DFT-PBE run on hexagonal diiron phosphide finished: incompressibility = 219 GPa; vs measured: bulk modulus 165 GPa (powder)
LAK run on intermetallic NbIr (No. 123) finished: incompressibility = 253 GPa; vs measured: bulk modulus 301 GPa (CuAu type)
RPBE run on cubic uranium(IV) oxide finished: incompressibility = 186 GPa; vs measured: bulk modulus 208.9 GPa (fluorite, 296 K, adiabatic, from single-crystal constants, ultrasonic pulse)
DFT-r2SCAN run on zinc blende cadmium telluride finished: incompressibility = 40 GPa; vs measured: bulk modulus 42 GPa (cubic ZnS type, mean cation polyhedral modulus, equals crystal's by symmetry)
OFR2, Reuss's bound, as under hydrostatic pressure run on gray antimony (Sb) finished: incompressibility = 47 GPa; vs measured: bulk modulus 38.3 GPa (298 K)
optB88-vdW run on cyanospinel zinc potassium cyanide finished: incompressibility = 20 GPa
HSE06+D3 run on MnWO4 (manganese(II) tungstate) (No. 13) (remark: D3 may have made this false; near a switch in D3) finished: incompressibility = 146 GPa; vs measured: bulk modulus 131 GPa (single crystal, high-pressure single-crystal diffraction of Macavei and Schulz)
r²SCANh run on Ni3Sn4 (C2/m) finished: incompressibility = 118 GPa
revTPSS run on cubic hafnium(IV) nitride (No. 220) finished: incompressibility = 259 GPa; vs measured: bulk modulus 227 GPa (cubic (c-Hf3N4))
DFT-HSE06 run on α-Zr (P63/mmc) finished: incompressibility = 99 GPa; vs measured: bulk modulus 95.3 GPa (polycrystal, ultrasonic interferometry)
r²SCAN+D3 run on CdSb (cadmium antimonide) (No. 61) finished: incompressibility = 49 GPa
MS2 run on B1 yttrium monosulfide finished: incompressibility = 101 GPa; vs measured: bulk modulus 96.95 GPa
DFT-PBEsol run on Si2ON2 (disilicon dinitride oxide) (No. 36) finished: incompressibility = 125 GPa
BEEF-vdW run on rutile titania finished: incompressibility = 200 GPa; vs measured: bulk modulus 209 GPa (rutile, from high-pressure experiments)
PBE+U, Reuss's bound, as under hydrostatic pressure run on CuCrO2 (R-3m) finished: incompressibility = 146 GPa; vs measured: bulk modulus 156.7 GPa (powder, high-pressure X-ray diffraction)
DFT (LDA) run on zircon gadolinium vanadate finished: incompressibility = 145 GPa; vs measured: bulk modulus 114.6 GPa (powder, ultrasonic measurements)
optB88-vdW run on wurtzite-derived beryllium silicon nitride finished: incompressibility = 223 GPa
r²SCANh run on Na3Li(SO4)2·6H2O (No. 161) finished: incompressibility = 34 GPa
DFT-r2SCAN run on KTaO3 (potassium tantalum oxide) (No. 221) finished: incompressibility = 211 GPa; vs measured: bulk modulus 235 GPa (cubic perovskite, adiabatic)
PBE0 run on pyrochlore yttrium dititanate finished: incompressibility = 208 GPa; vs measured: bulk modulus 204 GPa (high-pressure X-ray diffraction)
r²SCAN+D3 run on bcc iron (No. 229) finished: incompressibility = 182 GPa; vs measured: bulk modulus 160 GPa (approximate value)
revPBE run on rock-salt TiN (Fm-3m) finished: incompressibility = 267 GPa; vs measured: bulk modulus 292 GPa
BEEF-vdW run on gillespite (BaFeSi4O10) finished: incompressibility = 80 GPa; vs measured: bulk modulus 62 GPa (gillespite I (tetragonal), single crystal, isothermal, static compression)
PET-OMat, Reuss's bound at 300 K, on a structure that the potential relaxed and DFT didn't run on rock salt europium(II) oxide finished: incompressibility = 91 GPa; vs measured: bulk modulus 110 GPa